Computed values

crystal & symmetry & system & experiment & method & remark & result \\
\hline
CoNi$_{3}$Al$_{4}$ & R-3m, #166 & +3% biaxial strain in the (0001) plane & - & DFT-PBE & - & density of states within about 0.2 eV of the Fermi level 0.528 states/eV per atom; energy relative to the unstrained cell 23.55 meV/atom; mean in-plane stress, positive in tension 9.889 GPa \\
MnAl2Te4 & Fmm2 & -1.6% biaxial strain in the (001) plane & - & DFT-PBEsol & - & net magnetic moment 0.00 μB/atom \\
Au$_{2}$Ge$_{2}$Se$_{5}$ & P-3m1, #164 & - & - & PW91 & doubtful & density of states within about 0.2 eV of the Fermi level 0.470 states/eV per atom \\
24R-ZnS & R3m & +1.5% biaxial strain in the (11-20) plane & unstrained ZnS (21R, R3m): a = 3.82, c = 65.52 Å; unstrained ZnS (phase not stated): density = 4.09 g/cm³ (298 K, CVD) & DFT-PBE & - & lattice constant c 76.65 Å; density 3.932 g/cm³; mean distance to the nearest neighbour 2.367 Å; shortest distance from S to its first shell of neighbours 2.366 Å; longest distance from S to its first shell of neighbours 2.385 Å; strain normal to the (11-20) plane -1.082 % \\
CoPdSi2 & P21 & -0.5% biaxial strain in the (001) plane & - & DFT-PBE & - & volume 12.5 Å³/atom \\
Pb$_{2}$SeTe & P2/m, #10 & P4/mmm order & - & DFT-r2SCAN & - & volume 32.4 Å³/atom \\
VAlO$_{3}$ & R32, #155 & - & - & AM05 & - & net magnetic moment 0.40 μB/atom \\
Al5NP3As & Imm2 & - & - & r2SCAN+D3(BJ) & - & volume 18.2 Å³/atom \\
PtAg$_{3}$ & Pm-3m, #221 & - & - & DFT-PBEsol & - & density of states within about 0.2 eV of the Fermi level 0.336 states/eV per atom; mean Fermi velocity 8.436 10⁵ m/s; shear modulus (Hill average) 40.70 GPa; Young's modulus (Hill average) 112.2 GPa; elastic constant C11 181.9 GPa; elastic constant C12 138.9 GPa \\
zinc blende GaAs & - & - & volume = 22.59 Å³/atom (diffraction) & DFT-PBEsol & - & volume 22.7 Å³/atom \\
Ni$_{8}$GeSi$_{7}$ & Cm, #8 & - & - & AM05 & - & density of states within about 0.4 eV of the Fermi level 0.291 states/eV per atom \\
NbP & F-43m & - & - & DFT (LDA) & doubtful: it includes the strain energy of another functional's geometry & energy relative to the I41md structure 1101 meV/atom \\
SnGe & R-3m & -1.5% biaxial strain in the (0001) plane & - & DFT (LDA) & - & volume 27.6 Å³/atom \\
Pb$_{2}$Hg$_{3}$S$_{5}$ & I-4m2, #119 & -2% biaxial strain in the (001) plane & - & DFT-PBE & - & theoretical band gap 0.58 eV \\
TaMoN$_{2}$ & P-6, #174 & - & - & PET-OMat-S (machine-learned potential) & - & lowest optical phonon at the zone centre (negative if imaginary) 136.8 cm⁻¹ \\
hercynite (FeAl$_{2}$O$_{4}$) & - & -2% uniaxial strain along [110] & - & DFT-PBE & - & net magnetic moment 0.00 μB/atom \\
ScAlP$_{2}$ & P3m1, #156 & at 2 GPa & - & DFT-PBE & - & static dielectric constant 12.5 \\
Cd$_{4}$Se$_{3}$Te & P4/mmm, #123 & - & - & DFT-r2SCAN & doubtful: it includes the strain energy of another functional's geometry & formation energy -0.56 eV/atom \\
LiNi$_{2}$BiO$_{4}$ & C2/m, #12 & - & - & DFT-r2SCAN & - & largest spin moment on one atom 1.560 μB \\
Cu$_{2}$GaAlS$_{4}$ & I-4, #82 & +0.75% biaxial strain in the (001) plane & - & vdW-DF2 & - & mean electron effective mass 0.17 m_e \\
CaSc$_{2}$HfO$_{6}$ & P4/mmm, #123 & - & - & DFT-PBE & - & density 5.338 g/cm³; mean distance to the nearest neighbour 2.134 Å; lattice constant a 3.925 Å; lattice constant c 8.166 Å; mean distance from the Ca site to its 4 nearest neighbours 2.776 Å \\
HfZrNiSi2 & I-4m2 & - & - & SevenNet-l3i5 (machine-learned potential) & without LO-TO splitting & highest zone-center phonon frequency 494 cm-1 \\
zinc blende ScN & - & - & - & PET-MAD-S 1.6 (machine-learned potential) & - & shear modulus (Hill average) 46.93 GPa; Young's modulus (Hill average) 126.2 GPa; elastic constant C11 167.4 GPa; elastic constant C12 119.7 GPa; elastic constant C44 73.66 GPa; Poisson's ratio (Hill average) 0.345 \\
Pb$_{2}$SbNbO$_{6}$ & Amm2, #38 & +2.4% biaxial strain in the (001) plane, other dimensions held & - & DFT-PBEsol & - & mean distance to the nearest neighbour 2.065 Å; shortest distance from Sb to its first shell of neighbours 2.024 Å; longest distance from Sb to its first shell of neighbours 2.145 Å \\